First-principles data

formula & space group & system & measured & theory & remark & result \\
\hline
ordered BiTa$_{0.5}$Nb$_{0.5}$O$_4$ & P2 & - & - & AM05 & - & mean electronic dielectric constant ε$_∞$ 6.639; directionally averaged long-wavelength refractive index 2.577 \\
Cu3Au-type PtCu$_3$ & - & - & - & AM05 & - & min. optical phonon freq. at Γ (imag. as negative) 144.9 1/cm \\
Zr$_3$AlC$_2$ & P6$_3$/mmc & in the unit cell of Ti$_3$AlC$_2$ & - & PBEsol & - & calculated energy gap 0.00 eV \\
HfSn$_2$GeO$_8$ & P2/m & - & - & DD-r2SCANH & - & calculated E$_g$ (direct) 4.395 eV \\
Ga$_5$N$_2$As$_3$ & R3m & - & - & optB88-vdW & - & density of states within about 0.2 eV of the Fermi energy 0.123 states/eV per atom \\
Ti$_2$MoRu & Fm$\bar{3}$m & - & - & r2SCAN & - & ρ$_{calc}$ 8.114 g cm⁻³; mean NN distance 2.690 Å; length of lattice vector a 6.211 Å; mean distance d$_{avg}$ of the 8 nearest atoms from the Ti site 2.690 Å \\
10H-zinc sulfide & - & - & ZnS (phase not stated): electronic permittivity 5.2; ZnS (wurtzite, P63mc): size of the birefringence 0.004 (single crystal, at 1400 nm); ZnS (zincblende, F-43m): refractive index 2.4 (300 K) & r2SCAN & - & min. optical phonon freq. at Γ (imag. as negative) 27.82 1/cm; mean electronic dielectric constant ε$_∞$ 5.422; directionally averaged long-wavelength refractive index 2.329; birefringence (n$_e$ − n$_o$) 0.004 \\
Ba$_2$AuAs & R$\bar{3}$m & - & - & PBEsol & doubtful & static dielectric constant 20.9 \\
BaSrHfPtO$_6$ & Cm & - & - & MS0 & doubtful & harmonic average of the effective mass of holes over crystal directions 2.127 m₀ \\
ordered InGa$_{0.5}$Al$_{0.5}$O$_3$ & P$\bar{6}$m2 & - & - & PBEsol & - & G$_H$ 82.84 GPa; Young's modulus (Voigt–Reuss–Hill average) 217.2 GPa; C$_{11}$ 288.5 GPa; C$_{12}$ 153.5 GPa; C$_{13}$ 136.0 GPa \\
LaHS$_2$ & P2$_1$/m & -1% strain applied along the [100] axis & - & HISS & - & calculated energy gap 3.73 eV \\
Ti3W5 & Im-3m & - & - & EAM (force field) & - & min. optical phonon freq. at Γ (imag. as negative) 114.8 1/cm \\
ordered ZrTiGe$_{0.5}$Si$_{0.5}$ & P4mm & (001) biaxial strain, ε = +1% & - & HSE06 & - & volume per atom 18.0 Å3/atom \\
Pb$_3$S$_4$ & Pbam & - & - & LAK & - & calculated E$_g$ (direct) 0.234 eV \\
Ti3Ru & Immm & +2% biaxial strain in the (001) plane & - & r2SCAN & - & maximum first-shell Ti–neighbour separation r$_{max}$ 3.334 Å; out-of-plane strain ε$_⊥$ for the (001) orientation -1.513 % \\
Pt$_3$CuAl$_2$ & P3m1 & - & - & EAM (force field) & doubtful: it relaxed to a cell whose proportions differ from the given one's by over 8% & min. optical phonon freq. at Γ (imag. as negative) 34.50 1/cm \\
Li2CdThTe4 & P2/m & - & - & CAM-B3LYP & - & calculated E$_g$ (direct) 4.099 eV \\
BaMg$_2$SeS$_2$ & Immm & -1.5% strain applied along the [001] axis & - & r2SCAN & - & ΔE vs. the undeformed cell 1.516 meV atom⁻¹; tension-positive uniaxial stress -1.353 GPa \\
Sc6Ga2N & Fm-3m & +1% biaxial strain in the (001) plane & - & PBEsol & - & density of states within about 0.2 eV of the Fermi energy 0.836 states/eV per atom; ΔE vs. the undeformed cell 1.930 meV atom⁻¹; average of the two in-plane principal stresses (tension taken as positive) 1.571 GPa \\
ordered Rb$_2$S$_{0.5}$Se$_{0.5}$ & P4/mmm & - & - & mBEEF & - & calculated E$_g$ (direct) 2.505 eV \\
Zr$_2$NbIn & P4/mmm & - & - & HSE06 & - & density of states within about 0.2 eV of the Fermi energy 0.789 states/eV per atom; average v$_F$ 4.197 10⁵ m/s \\
LuLaO$_2$ & R$\bar{3}$m & - & - & PBEsol & - & C$_{33}$ 219.2 GPa; C$_{44}$ 107.5 GPa; direction-averaged ω$_p$ 3.740 eV; intraband plasma frequency ω$_p$ (E ∥ ab) 4.298 eV; ω$_p$ ∥ c 2.239 eV; ρ$_{0λ}$ averaged over transport directions 21.92 10⁻¹⁶ Ω m² \\
Rb$_2$Ag$_2$ThO$_4$ & C2/m & - & - & r2SCAN+D4 & - & calculated E$_g$ (direct) 2.748 eV \\
potassium tantalate (KTaO$_3$) & Pm$\bar{3}$m & - & - & LDA & doubtful & min. optical phonon freq. at Γ (imag. as negative) 114.0 1/cm \\
γ′-TaCo$_3$ & - & - & volume 12.36 Å³/atom (diffraction) & LAK & - & volume per atom 12.2 Å3/atom \\
HfTiSi & P4/nmm & - & - & N12 & - & min. optical phonon freq. at Γ (imag. as negative) 113.4 1/cm \\
LiScPb$_2$O$_6$ & R3 & - & - & MACE-MPA-0 (machine-learned potential) & without LO-TO splitting & highest-frequency Γ mode without LO–TO splitting 599 1/cm \\
Ta$_2$VCo$_2$Cu & C2/m & - & - & r2SCAN & - & ρ$_{calc}$ 12.45 g cm⁻³; mean NN distance 2.500 Å; length of lattice vector a 8.106 Å; unit-cell parameter b 4.879 Å; cell length c 4.857 Å; angle between the a and c axes of the conventional cell 124.4 degrees \\
ordered LaAuZn$_2$In$_{0.5}$Ga$_{0.5}$ & C222 & - & - & PBEsol & - & density of states within about 0.4 eV of the Fermi energy 0.625 states/eV per atom; highest Γ-point phonon frequency of the simulation cell 230.3 1/cm \\
MgBeGe$_2$P$_4$ & I$\bar{4}$ & - & - & r2SCAN & - & min. optical phonon freq. at Γ (imag. as negative) 124.3 1/cm \\
LaYCo & Immm & - & - & r2SCAN-L & - & heat of formation -0.09 eV per atom \\
ordered Hf$_{0.5}$Ti$_{1.5}$TaN$_3$ & P$\bar{6}$m2 & - & - & OFR2 & - & volume per atom 10.2 Å3/atom \\